Calculated properties

With WC, we obtain for D03-ordered Fe3Al (at p = 2.5 GPa) (remark: doubtful: the average over energy may be far from the value at the Fermi level itself, and can even change the other way) a mean density of states in a window of roughly ±0.2 eV centred on EF of 0.918 states/eV per atom and a near-EF spin polarization of -25.37 %.

Calculations on Hf2TaS5Se [Cm] (+3% biaxial strain in the (001) plane) with DFT-LDA yield a mean density of states in a window of roughly ±0.2 eV centred on EF of 0.323 states/eV per atom.

With DFT (PBEsol), we obtain for FeCoNi [Imm2] a mean density of states in a window of roughly ±0.2 eV centred on EF of 1.135 states/eV per atom, an average band velocity magnitude at EF of 2.453 10⁵ m/s, a near-EF spin polarization of -67.70 % and a maximum site-projected spin moment of 2.495 μB.

Calculations on hexagonal Ti3Ir3GeSi2 [P-6, no. 174] with rSCAN yield a mean density of states in a window of roughly ±0.2 eV centred on EF of 0.646 states/eV per atom.

Calculations on ZrNiSi4 [R-3m] (on the lattice of TiNiSi4) with DFT (PBE) yield a mean density of states in a window of roughly ±0.2 eV centred on EF of 0.239 states/eV per atom.

With DFT (PBE), we obtain for tetragonal TaSbSe5 [I4mm, no. 107] a mean density of states in a window of roughly ±0.2 eV centred on EF of 0.450 states/eV per atom.

With DFT (PBEsol), we obtain for rock-salt ScN [Fm-3m, no. 225] (under uniaxial strain of -1.2% in the [110] direction) a mean density of states in a window of roughly ±0.2 eV centred on EF of 0.030 states/eV per atom, an elastic strain energy of 2.170 meV/atom and an axial stress under uniaxial loading (tensile positive) of -4.968 GPa.

With DFT-LDA, we obtain for orthorhombic CrCS [Pmn21, no. 31] (under uniaxial strain of -0.5% in the [001] direction) a mean density of states in a window of roughly ±0.2 eV centred on EF of 0.638 states/eV per atom.

Calculations on tetragonal Ca2Pb3SnSb2 [P-4m2, no. 115] (strained +1.5% in shear between [110] and [001]) with DFT (PBE) yield a mean density of states in a window of roughly ±0.2 eV centred on EF of 0.567 states/eV per atom, an elastic strain energy of 0.163 meV/atom and a τ of 0.166 GPa.

Calculations on alpha-WC (strained +2.4% in shear between [1-100] and [11-20]) with rev-vdW-DF2 yield a mean density of states in a window of roughly ±0.2 eV centred on EF of 0.139 states/eV per atom, an elastic strain energy of 4.411 meV/atom and a τ of 5.770 GPa.

Calculations on orthorhombic Ge3Si2C [Imm2, no. 44] with DFT-LDA yield a mean density of states in a window of roughly ±0.2 eV centred on EF of 0.064 states/eV per atom.

With PBEsol+SOC, we obtain for monoclinic Ni3Cu3Sn2 [Pm, no. 6] a mean density of states in a window of roughly ±0.2 eV centred on EF of 0.494 states/eV per atom.

Calculations on tetragonal ordered ZnS0.5Se0.5 [P4/nmm, no. 129] with optB86b-vdW yield a mean density of states in a window of roughly ±0.2 eV centred on EF of 0.264 states/eV per atom.

With DFT-LDA, we obtain for cubic BiSb [Fm-3m, no. 225] (remark: doubtful) a mean density of states in a window of roughly ±0.2 eV centred on EF of 0.185 states/eV per atom and an average band velocity magnitude at EF of 6.945 10⁵ m/s.

With DFT (PBE), we obtain for rhombohedral PtFe [R-3m, no. 166] a mean density of states in a window of roughly ±0.2 eV centred on EF of 0.812 states/eV per atom, an average band velocity magnitude at EF of 4.263 10⁵ m/s, a near-EF spin polarization of -54.39 % and a maximum site-projected spin moment of 2.933 μB. In experiments on PtFe (P4/mmm), the ordered moment is 2.8 μB (for Fe).

Calculations on monoclinic ordered Ta0.25Nb0.75P [Pm, no. 6] (under uniaxial strain of +1% in the [001] direction) with r2SCAN meta-GGA yield a mean density of states in a window of roughly ±0.2 eV centred on EF of 0.643 states/eV per atom.

With DFT (PBE), we obtain for CoAgZn2 [P4/mmm] (+1% biaxial strain in the (001) plane) (remark: doubtful) a mean density of states in a window of roughly ±0.2 eV centred on EF of 0.479 states/eV per atom.

With DFT-LDA, we obtain for orthorhombic Co7Ni [Pmm2, no. 25] (under biaxial strain of -1.5% in the (001) plane) a mean density of states in a window of roughly ±0.2 eV centred on EF of 0.816 states/eV per atom, a near-EF spin polarization of -63.22 % and a maximum site-projected spin moment of 1.646 μB.

Calculations on tetragonal MnAu2 [I4/mmm, no. 139] (under biaxial strain of +2.4% in the (001) plane) with rSCAN yield a mean density of states in a window of roughly ±0.2 eV centred on EF of 0.349 states/eV per atom, an average band velocity magnitude at EF of 8.189 10⁵ m/s, a near-EF spin polarization of -21.23 %, a maximum site-projected spin moment of 4.138 μB, an elastic strain energy of 6.598 meV/atom and an average in-plane stress (tensile positive) of 3.111 GPa. Experimentally, unstrained MnAu2 (I4/mmm) has an ordered moment of 3.5 μB (for Mn).

Calculations on hexagonal ZnSnN2 [P-6m2, no. 187] with rVV10 yield a mean density of states in a window of roughly ±0.2 eV centred on EF of 0.294 states/eV per atom.

With DFT (PBEsol), we obtain for orthorhombic TiMoSi4 [Amm2, no. 38] (under biaxial strain of +1.2% in the (100) plane) a mean density of states in a window of roughly ±0.2 eV centred on EF of 0.599 states/eV per atom, an elastic strain energy of 1.890 meV/atom and an average in-plane stress (tensile positive) of 2.063 GPa.

With PW91, we obtain for tetragonal MnGa [P4/mmm, no. 123] (cell parameters taken from TiGa) a mean density of states in a window of roughly ±0.2 eV centred on EF of 0.593 states/eV per atom, an average band velocity magnitude at EF of 4.459 10⁵ m/s, a near-EF spin polarization of -32.66 % and a maximum site-projected spin moment of 2.856 μB.

With LAK, we obtain for rock-salt EuO (under uniaxial strain of -1% in the [111] direction) (remark: doubtful) a mean density of states in a window of roughly ±0.2 eV centred on EF of 0.422 states/eV per atom and a near-EF spin polarization of 89.43 %.

Calculations on Li2MgHg [Fm-3m] with DFT (PBEsol) yield a mean density of states in a window of roughly ±0.2 eV centred on EF of 0.310 states/eV per atom and an average band velocity magnitude at EF of 10.49 10⁵ m/s.